Compound	Symmetry	System	Functional	Result	experiment
tetragonal BeCa2O6W	I4/m	-	HSE06	average volume per atom 10 A^3/atom	-
monoclinic Ag11MnO2	P2/m	-	r2SCAN	ΔE_f -0.4 eV atom⁻¹	-
TiBAsO6	P1	-	HSE06	ΔE_f -2.2 eV atom⁻¹	-
orthorhombic LaS2SeY	Cmc2_1	-	r2SCAN+rVV10	net magnetization 0.0 Bohr magnetons per atom	-
NbV2Co3	R3m	-	LDA	ΔE_f -0.2 eV atom⁻¹	-
tetragonal ordered KIn0.5Al0.5Te2	I-4	-	r2SCAN	average volume per atom 38 A^3/atom	-
rhombohedral Ba2LaO6Ru	R-3	-	HSE06	computed minimum direct band gap 2.55 eV; density 6.53 g/cc; energy relative to the most stable decomposition products -22 meV per atom	-
NaTaWO6	P3	no spin	r2SCAN	average volume per atom 13 A^3/atom	-
monoclinic I5La4P	C2/c	-	r2SCAN+rVV10	ΔE_f -1.7 eV atom⁻¹	-
orthorhombic Ge6La2Pt	Amm2	-	r2SCAN	density 7.57 g/cc; energy relative to the most stable decomposition products 90 meV per atom; cohesive energy 4.70 eV atom⁻¹; density of states at the Fermi energy 0.29 per eV per atom	-
rhombohedral Al2GeNiO6	R3	-	r2SCAN+U	computed energy band gap 4.2 eV	-
orthorhombic mercury(I) chloride (HgCl)	Immm	-	r2SCAN+rVV10	density 7.32 g/cc; cohesive energy 1.77 eV atom⁻¹	Hg2Cl2 (I4/mmm): cohesive energy = 631.21 kJ/mol (enthalpy of atomisation at 298 K); Hg2Cl2 (calomel, I4/mmm): density = 7.2 g/cm³
tetragonal MgPbSiTe4	I-4	-	HSE06	computed energy band gap 1.3 eV	-
orthorhombic beryllium tetraboride (BeB4)	Cmc2_1	-	PBE	ΔE_f 0.2 eV atom⁻¹	BeB4 (phase not stated): formation enthalpy = -20.8 kcal/mol, or -0.18 eV/atom (298 K)
monoclinic Gd5KS6	C2/m	-	r2SCAN	net magnetization 0.6 Bohr magnetons per atom	-
tetragonal Al2Zr3	P4_2/mnm	-	r2SCAN	density 5.31 g/cc; energy relative to the most stable decomposition products 37 meV per atom; cohesive energy 5.29 eV atom⁻¹; density of states at the Fermi energy 0.96 per eV per atom	density = 5.34 g/cm³ (X-ray density)
LuOCl	P4/nmm	-	r2SCAN	ΔE_f -3.3 eV atom⁻¹	LuOCl (R-3m): formation enthalpy = -981 kJ/mol (powder, 298 K, oxide melt drop solution calorimetry)
hexagonal Na2Nb3Se6	P-62m	-	PBE	computed energy band gap 0.0 eV	-
Mg3Hg2Se5	I-4m2	-	HSEsol	average volume per atom 27 A^3/atom	-
hexagonal AsBeNi4	P-6	-	r2SCAN	average volume per atom 11 A^3/atom	-
tetragonal BiCrSr	P4/nmm	-	r2SCAN	maximum local magnetic moment 4.08 μ_B; net magnetization 0.00 T; magnitude of the spin polarisation of the Fermi-level density of states 0.0 %; ferromagnetic stabilization energy relative to the lowest competing magnetic order -282 meV per magnetic atom	-
ErPtSb	F-43m	-	PBE	average volume per atom 24 A^3/atom	-
triclinic FH4NSe3	P-1	-	r2SCAN+D4	density 3.44 g/cc; energy relative to the most stable decomposition products 49 meV per atom	-
triclinic Hg2NiPdS4	P-1	-	r2SCAN+rVV10	density 7.16 g/cc; energy relative to the most stable decomposition products 45 meV per atom; cohesive energy 3.22 eV atom⁻¹	-